orthorhombic MgTa2O6 (Imm2) | PBEsol | lowest optical phonon at the zone centre (negative if imaginary) 91.81 cm⁻¹ | mean electronic relative permittivity 5.270 | long-wavelength refractive index (mean over directions) 2.296; vs observed: MgTa2O6 (P42/mnm): refractive index = 2.07 (in the basal plane, direct focusing in a polarizing microscope)
Al3PAs2 (I-4m2) | PET-OMat-S (machine-learned potential) | bulk modulus 72 GPa